{"formula": "HfSc2Zn6", "sg": "P6/mmm, #191", "xc": "PBEsol+SOC", "density of states within about 0.2 eV of the Fermi energy [states/eV per atom]": 0.743}
{"formula": "ordered Zn0.2Cd0.8S0.4Te0.6", "sg": "R3m, #160", "xc": "HSE06", "calculated minimum vertical band gap [eV]": 0.950}
{"formula": "ordered Hf0.5Zr0.5MoSi", "sg": "Cm, #8", "xc": "PET-MAD-S 1.6 (machine-learned potential)", "lowest q = 0 optical phonon frequency ν_opt (minus sign if imaginary) [cm^-1]": 134.0}
{"formula": "SnO2 (tin dioxide)", "sg": "Pbca, #61", "case": "biaxially strained by +1.5% in the (001) plane", "measured": "unstrained SnO2 (P42/mnm): volume 11.92 Å³/atom (diffraction)", "xc": "r²SCAN+rVV10", "mean atomic volume [A^3/atom]": 11.1}
{"formula": "AuF4Sc", "sg": "P4/mmm, #123", "xc": "MS-PBEl", "mean atomic volume [A^3/atom]": 13.6}
{"formula": "Ca2GeTe3", "sg": "P-3m1", "xc": "PET-OMAD-S (machine-learned potential)", "lowest q = 0 optical phonon frequency ν_opt (minus sign if imaginary) [cm^-1]": 59.76}
{"formula": "Co4Fe6NiPd", "sg": "C2/m, #12", "xc": "PBEsol+SOC", "magnetic moment per atom [μB/atom]": 2.03}
{"formula": "AgSc2Zn", "sg": "Fm-3m, #225", "xc": "PBEsol", "density of states within about 0.2 eV of the Fermi energy [states/eV per atom]": 0.898, "avg. Fermi velocity v_F [10⁵ m/s]": 3.694, "orientationally averaged unscreened plasma frequency [eV]": 4.756, "direction-averaged ρλ [10⁻¹⁶ Ω m²]": 10.08}
{"formula": "ordered LaAlSe1.5S0.5", "sg": "Pm, #6", "xc": "PET-OMat-S (machine-learned potential)", "mean atomic volume [A^3/atom]": 23.8}
{"formula": "Cl6Cu2Sn", "sg": "R3, #146", "xc": "r²SCAN+D3(BJ)-ATM+SOC", "mean atomic volume [A^3/atom]": 23.1}
{"formula": "ordered MgS0.25Se0.5Te0.25", "sg": "P-4m2, #115", "case": "uniaxially strained by +1.6% along [110], zero transverse strain", "xc": "HSE06", "calculated minimum vertical band gap [eV]": 2.970}
{"formula": "AsIn3Te4Zn", "sg": "P1, #1", "xc": "PET-OMAD-S (machine-learned potential)", "lowest q = 0 optical phonon frequency ν_opt (minus sign if imaginary) [cm^-1]": 53.12}
{"formula": "KO3Zr", "sg": "C2/m, #12", "xc": "r²SCAN+D3(BJ)", "ε(0)": 12.2}
{"formula": "Mn2W", "sg": "C2/m, #12", "xc": "PBEsol", "longitudinal sound velocity v_l (polycrystalline) [km s⁻¹]": 5.345, "aggregate shear-wave velocity V_S [km s⁻¹]": 2.593, "θ_D from elastic constants [K]": 373.7}
{"formula": "AsCrF6", "sg": "R-3, #148", "xc": "PBEsol", "remark": "without LO-TO splitting", "highest Γ-point phonon frequency [cm^-1]": 567}
{"formula": "Fe3GaSn2", "sg": "P6/mmm, #191", "xc": "PBEsol", "bulk modulus [GPa]": 130}